First-principles data

PBEsol run on hafnium germanate (space group I41/a), +1.2% biaxial strain in the (110) plane finished: theoretical band gap E_g = 4.12 eV
HSE12s run on TiRhAgAl (space group I-4m2), on the lattice of TiCoAgAl (remark: doubtful: it relaxed to a cell whose proportions differ from the given one's by over 8%) finished: theoretical band gap E_g = 0.00 eV
r2SCAN run on Lu6Al2O (space group Fm-3m), on the lattice of Lu6In2O finished: theoretical band gap E_g = 0.00 eV
HSE06 run on Li2CdSiS4 (space group I-42m) finished: theoretical band gap E_g = 3.72 eV [measured: Li2CdSiS4 (orthorhombic, Pmn21): band gap 3.76 eV]
TPSS run on Ti3AuIn2 (space group P4/mmm) finished: theoretical band gap E_g = 0.00 eV
GW (G0W0@HSE06) run on LaBiAl2O6 (space group P4/mmm) finished: theoretical band gap E_g = 4.55 eV
HSE06 run on HfSn2TiS8 (space group C2/m), +2.4% biaxial strain in the (001) plane finished: theoretical band gap E_g = 0.79 eV
HSE06 run on Sc2VAsO8 (space group I-4) finished: theoretical band gap E_g = 4.28 eV
HSE06 run on WV2O6 (space group P42/mnm), -0.75% uniaxial strain along [100] (remark: doubtful) finished: theoretical band gap E_g = 1.41 eV
r2SCAN+D3(BJ) run on C7H9NO2S (space group P1), at 1 GPa (remark: doubtful: the cell isn't fully relaxed) finished: theoretical band gap E_g = 4.24 eV
HSE06 run on ZrPd6Bi (space group P4/mmm) finished: theoretical band gap E_g = 0.00 eV
HSE06+D3(BJ) run on sudovikovite (platinum(IV) selenide), +1.12% shear strain between [1-100] and [11-20] finished: theoretical band gap E_g = 0.00 eV [measured: PtSe2 (1T, P-3m1): band gap 0.62 eV (film, bilayer, scanning tunneling spectroscopy)]
LDA run on Ir3NiCu2 (space group P4mm) finished: theoretical band gap E_g = 0.00 eV
r2SCAN run on Ba3Mg2Cu2Bi4 (space group P-3m1) finished: theoretical band gap E_g = 0.17 eV
HSE06 run on orthorhombic germanium(II) sulfide (space group Pnma), +1.8% shear strain between [100] and [010] finished: theoretical band gap E_g = 1.72 eV [measured: unstrained GeS (orthorhombic, Pnma): band gap 1.8 eV]
rSCAN run on CrPt6P (space group P4/mmm) finished: theoretical band gap E_g = 0.00 eV
HSE06 run on LuRuZn4 (space group F-43m) finished: theoretical band gap E_g = 0.00 eV
HSE06+D3 run on cinnabar-type mercury oxide, -1% uniaxial strain along [11-20] finished: theoretical band gap E_g = 2.65 eV [measured: unstrained HgO (Pnma): band gap 1.9 eV (powder)]
r2SCAN run on ZnCdHg4S2Se4 (space group Cm), +4.5% biaxial strain in the (100) plane, other dimensions held finished: theoretical band gap E_g = 0.00 eV
SCAN+rVV10 run on Au5Zn4Al (space group P4/mmm), on the lattice of Pd5Zn4Al finished: theoretical band gap E_g = 0.00 eV
HISS run on Au9CuAg2 (space group Cmmm), at 8 GPa finished: theoretical band gap E_g = 0.00 eV
evGW0@r2SCAN run on aluminium telluride (space group I41md) finished: theoretical band gap E_g = 3.01 eV [measured: Al2Te3 (phase not stated): band gap 2.5 eV]
PBEsol run on Cs2RbKCd4Sb4 (space group C2/m), at 4 GPa finished: theoretical band gap E_g = 0.44 eV
r2SCAN run on Ca5Ir3S12 (space group P-62m), +1.6% uniaxial strain along [1-100] finished: theoretical band gap E_g = 0.00 eV
HSE06+D3 run on TeF6 (space group Im-3m), at 6 GPa finished: theoretical band gap E_g = 7.40 eV
evGW0@r2SCAN run on MnHgF2 (space group C2/m), +2% biaxial strain in the (001) plane finished: theoretical band gap E_g = 2.06 eV
LDA run on Hf2Nb3CrN6 (space group P3m1) finished: theoretical band gap E_g = 0.00 eV
r2SCAN run on Pt2CoNiAl6 (space group Pm), +3% biaxial strain in the (001) plane finished: theoretical band gap E_g = 0.00 eV
TASK run on InGa2AlAs4 (space group I-4), on the lattice of InGa2AlP4 finished: theoretical band gap E_g = 2.23 eV
optPBE-vdW run on B2 tin monotelluride finished: theoretical band gap E_g = 0.00 eV [measured: SnTe (Fm-3m): band gap 0.2 eV]
PBEsol+DMFT run on SmYCo (space group Immm), +1% biaxial strain in the (100) plane, other dimensions held (remark: 4f levels left out) finished: theoretical band gap E_g = 0.00 eV
PBEsol run on Fe7Cr6 (space group R-3m), +2% biaxial strain in the (0001) plane (remark: doubtful) finished: theoretical band gap E_g = 0.00 eV